chalcopyrite AgFeSe₂ was studied in PBEsol, where its spin moment of Fe equals 2.92 μB.
Within HSEsol, NaCaB₅O₆(OH)₆·5H₂O in P1̄, triclinic is found to have a calculated band gap of 7.08 eV.
Within vdW-DF-cx, Li3NiCoMnO6 in C2 is found to have a formation energy of -1.69 eV/atom.
Within r2SCAN, zircon-type lutetium phosphate is found to have a calculated band gap of 6.87 eV. Measurements on it find an optical gap of 8.6 eV (host exciton creation energy).
Within HSE06+D3, Zr₅Ge₃ in P6₃/mcm, hexagonal is found to have a magnetic moment of 0.00 μB/atom.
sphalerite zinc selenide was studied in BEEF-vdW, where its lattice constant a equals 5.776 Å. Measurements on ZnSe (F-43m) find a = 5.67 Å (298 K).
anti-CdI2-type tantalum hemicarbide was studied in HSE06, corrected for spin-orbit coupling, where its formation energy equals -0.78 eV/atom. When it is measured, the formation enthalpy is -51 kcal/mol (298 K).
Within PBE, Pb₄Ga₄GeS₁₂ in P4̄2₁c, tetragonal is found to have a formation energy of -0.60 eV/atom.
Within r2SCAN, zinc-blende mercury telluride is found to have a formation energy of -0.20 eV/atom. When HgTe (F-43m) is measured, the formation enthalpy is -7.6 kcal/mol (298 K).
ErCl₃ (erbium chloride) in C2/m, monoclinic was studied in r2SCAN0 (remark: 4f levels left out), where its calculated least direct gap equals 7.52 eV.
tetragonal zircon BVO was studied in BEEF-vdW, where its bulk modulus equals 104 GPa. Experimentally, BiVO4 (C2/c) has a bulk modulus of 150 GPa.
Within vdW-DF2, CsTmZnTe₃ in Cmcm, orthorhombic (remark: 4f levels left out) is found to have a calculated least direct gap of 1.29 eV.
Within r2SCAN+rVV10, TmPO4 in I41/amd is found to have an isotropic shear modulus of 77.3 GPa, an isotropic Young's modulus of 202 GPa, an isotropic Poisson's ratio of 0.304, an elastic constant C11 of 327 GPa, an elastic constant C12 of 36.2 GPa and an elastic constant C13 of 110 GPa. As measured, it has a Young's modulus of 162 GPa (polycrystal, 98% dense) and a Poisson's ratio of 0.303 (polycrystal, 98% dense).
Within revPBE+D3, CeS in Fm-3m is found to have a spin moment of Ce of 0.00 μB. In experiments on it, the ordered moment is 0.57 μB (for Ce, at a low temperature).
Within vdW-DF-cx, TiOCl (titanium(III) oxychloride) in Pmmn, orthorhombic is found to have a bulk modulus of 33 GPa. In experiments on it, the bulk modulus is 31 GPa (orthorhombic layered oxyhalide, ambient-pressure phase, 300 K, synchrotron x-ray powder diffraction).
CaTi2O4-type magnesium chromite was studied in AM05, where its isotropic shear modulus equals 101 GPa, its isotropic Young's modulus equals 259 GPa, its isotropic Poisson's ratio equals 0.278, its elastic constant C11 equals 341 GPa, its elastic constant C12 equals 119 GPa and its elastic constant C13 equals 76.0 GPa.
Within r2SCAN, trigonal Te in P3121 is found to have a volume of 36.4 Å³/atom. As measured, it has a volume of 34.00 Å³/atom (diffraction).
Within r2SCAN+D3, rock-salt europium(II) sulfide is found to have an elastic constant C33 of 151 GPa, an elastic constant C44 of 30.0 GPa and an elastic constant C66 of 30.0 GPa. In experiments on it, the C44 is 27.3 GPa (cubic, 77 K).
fcc Ca in Fm-3m was studied in rVV10, where its longitudinal speed of sound equals 4.13 km/s, its transverse speed of sound equals 2.13 km/s and its Debye temperature equals 203 K. In the lab, it shows a longitudinal speed of sound of 4180 m/s (fcc (A1), 348 K), a transverse speed of sound of 2.49 km/s and a Debye temperature of 230 K (compiled low-temperature limit).
Within HSE06, 1T-titanium disulfide is found to have a calculated least direct gap of 1.18 eV.
Within RPBE, CsInCl₃ in I4/m, tetragonal is found to have a volume of 38.0 Å³/atom.
Within PBE0, zinc aluminate spinel in Fd3̄m, cubic is found to have a lattice constant a of 8.079 Å. In experiments on it, a = 8.091 Å (normal spinel, powder X-ray diffraction).
zinc-blende AlP in F-43m was studied in optB88-vdW (remark: without LO-TO splitting), where its highest zone-center phonon equals 429 cm-1. Experimentally, it has a zone-centre TO phonon of 54.5 meV (zincblende).
UO₂ (urania) in Fm3̄m, cubic was studied in r2SCAN+rVV10, where its spin moment of U equals 1.65 μB. Experiment gives UO2 (Fm-3m) an ordered moment of 1.74 μB (for U).